Calculated properties

iridium platinum nickel silicide (IrPt2NiSi4) (No. 6), +1.5% equibiaxial strain in (100) / DFT-PBEsol / average volume per atom 14.3 A^3/atom
lanthanum gadolinium vanadium oxide (LaGdV2O6) (No. 123) / PBEsol+U (remark: not the ground state; doubtful) / net spin moment 0.93 μB per atom
Lu2Si2O7 (C2/m), on the lattice of In2Si2O7 / PET-OMAD-S (machine-learned potential) (remark: without LO-TO splitting) / highest optical phonon frequency at Γ 1107 cm⁻¹
CuAu-ordered Ga2AsSb (No. 115), uniaxially strained by -1% along [001] / DFT-PBE / unit cell dimension a 4.249 Å / unit-cell edge length c 5.927 Å / ρ_calc 5.216 g/cm3 / average nearest-neighbor distance 2.563 Å / minimum first-shell coordination distance d_min of Sb 2.649 Å / largest Sb–ligand distance in the first coordination shell 2.649 Å
tantalum pentoxide (Ta2O5) (No. 139) / DFT-PBEsol (remark: doubtful: it includes the strain energy of another functional's geometry) / total energy with respect to the Cmmm structure 178.6 meV/atom
N2 O3 Zr3 (No. 36) / DFT-PBEsol / computed energy gap 2.78 eV
Nb5Sn3 intermetallic (No. 140) / PBE+SOC / D(E) averaged from about 0.4 eV below to about 0.4 eV above E_F 0.561 states/eV per atom
BaSrTi2O6 (Amm2), -3% uniaxial strain along [001] / DFT-PBEsol / E_strain 8.593 meV/atom / stress along the uniaxial loading direction (positive for tension) -7.628 GPa
antifluorite Na2Se (Fm-3m) / DFT-PBEsol / unit cell dimension a 6.762 Å / ρ_calc 2.685 g/cm3 / average nearest-neighbor distance 2.928 Å / minimum first-shell coordination distance d_min of Na 2.928 Å / largest Na–ligand distance in the first coordination shell 2.928 Å [measured: a = 6.81 Å (fluorite, X-ray diffraction), density 2.58 g/cm³ (CaF2 type)]
Pb4 S3 Se1 (No. 221) / DFT-PBEsol / lowest optical phonon frequency at Γ (imaginary shown as negative) 34.82 cm⁻¹
kappa-Hf9Mo4Fe / DFT-PBE / largest single-site spin moment (m_max) 0.000 μB
TlSe-type thallium indium diselenide / PET-OMAD-S (machine-learned potential) / enthalpy of formation -0.49 eV per atom
4H-BaSrMn2O6, +3% biaxial (0001) strain at constant perpendicular cell length / DFT-PBEsol (remark: not the ground state) / average nearest-neighbor distance 2.104 Å / minimum first-shell coordination distance d_min of O 1.911 Å / largest O–ligand distance in the first coordination shell 1.938 Å
gallium nitride (GaN) (No. 194) / DFT-PBE (remark: without LO-TO splitting) / highest optical phonon frequency at Γ 571 cm⁻¹ [measured: GaN (F-43m): highest zone-centre phonon 552 cm⁻¹]
LiAsF6 (R-3), -1% uniaxial strain along [11-20] / DFT (LDA) / average volume per atom 10.4 A^3/atom
C1 Fe1 O2 Sr1 (No. 123), uniaxially strained by +1.5% along [001] / RPBE / average volume per atom 12.5 A^3/atom
gallium indium antimonide (GaInSb2) (No. 156) / PET-OMAD-S (machine-learned potential) / VRH shear modulus G 21.37 GPa / Young's modulus (Voigt–Reuss–Hill average) 55.13 GPa / single-crystal elastic constant C11 72.08 GPa / single-crystal elastic constant C12 31.78 GPa / single-crystal elastic constant C13 24.50 GPa / single-crystal elastic constant C33 88.03 GPa
Se1 Sn1 Te1 (No. 160) / PBE+D3(BJ) / ρ_calc 6.622 g/cm3 / average nearest-neighbor distance 2.926 Å / unit cell dimension a 4.012 Å / unit-cell edge length c 17.55 Å / mean bond length between the Sn site and its 6 nearest neighbours 2.955 Å
C2 Hf1 Si1 (No. 186), +1.5% biaxial (10-10) strain at constant perpendicular cell length / SevenNet-0 (machine-learned potential) / E_strain 7.401 meV/atom / average in-plane stress (tensile positive) 5.993 GPa
GeSi7 (Pm) / B3PW91 / computed smallest direct gap 1.546 eV
indium gallium antimonide (InGa3Sb4) (No. 115) / PET-MAD-S 1.6 (machine-learned potential) / enthalpy of formation -0.22 eV per atom
magnesium zinc oxide (Mg3ZnO4) (No. 65), +2.4% equibiaxial strain in (001) / DFT-PBEsol / largest Mg–ligand distance in the first coordination shell 2.163 Å / ε_⊥ (normal to the (001) plane) -1.161 %
NaYO2 (R-3m) / DFT-PBEsol / computed energy gap 4.41 eV
lithium gallate (LiGaO2) (No. 156) / DFT-PBE / ρ_calc 4.020 g/cm3 / average nearest-neighbor distance 1.857 Å / unit cell dimension a 3.159 Å / unit-cell edge length c 5.195 Å / mean bond length between the Li site and its 4 nearest neighbours 1.962 Å [measured: LiGaO2 (phase not stated): density 4187 kg/m³ (single crystal, orthorhombic 2mm)]